zinc lead selenide ZnPbSe₂ in P4mm, no. 99 / r²SCAN / formation energy per atom -0.40 eV per atom
t-HfO₂, -1% biaxial strain in the (001) plane / GGA-PBE / effective mass of electrons 0.91 m_0
Zn₂NBr in P3m1, no. 156 / GGA-PBE / calculated density 4.764 g cm⁻³ / mean NN distance 2.107 Å / a-axis length 3.537 Å / cell parameter along the c axis 7.229 Å / average distance from the Zn site to the atoms in its nearest-neighbour shell 2.016 Å
Sr2HfTaO6 in P4/mcc / GGA-PBEsol / calculated band gap 0.00 eV
LaTaO4 in P-4m2 / GGA-PBE / formation energy per atom -2.92 eV per atom
hexagonal alpha-Al₂S₃, +2% biaxial strain in the (0001) plane, other dimensions held / r²SCAN / calculated band gap 3.61 eV [experiment: unstrained Al2S3 (α, P61): band gap = 4.1 eV (300 K)]
Fe3Ag in Pm-3m / r²SCAN / net magnetic moment μ 2.20 μB/atom
SiC in P6̄m2, no. 187 / PET-OMAD-S (machine-learned potential) / energy per atom referenced to the R3m structure 1298 meV atom⁻¹
CoAuSn2 in P-3m1 / GGA-PBE / elastic modulus C13 66.51 GPa / elastic modulus C33 187.9 GPa / elastic modulus C44 51.47 GPa / VRH Poisson's ratio 0.317 / longitudinal sound speed in the polycrystalline material 3.898 km s⁻¹ / vt (polycrystal) 2.018 km s⁻¹
molybdenum tungsten selenide MoWSe₄ in P6̄m2, no. 187 / rev-vdW-DF2 / calculated band gap 0.86 eV [experiment: Mo0.5W0.5Se2 (monolayer, P63/mmc): optical gap = 1.57 eV (monolayer, 300 K, photoluminescence)]
CsGeBr₂I in Amm2, no. 38 / GW (G₀W₀@PBE) / calculated smallest direct gap 1.633 eV
alpha-quartz SiO₂ in P3₂21, no. 154 / HSE06@PBE / calculated band gap 7.53 eV [experiment: band gap = 9.0 eV (quartz, approximate)]
Cd₂SnGeO₆ in R3, no. 146 / mBJ / effective mass of electrons 0.27 m_0
gallium aluminum nitride GaAlN₂ in P3m1, no. 156, +2% uniaxial strain along [0001] / GGA-PBEsol / E_strain 4.571 meV atom⁻¹ / uniaxial stress (+ tensile, − compressive) 6.867 GPa
FePtCo6 in P4/mmm / LAK / net magnetic moment μ 1.81 μB/atom
GaAl2As3 in I-4m2 / PET-MAD-S 1.6 (machine-learned potential) / volume 22.9 Å3/atom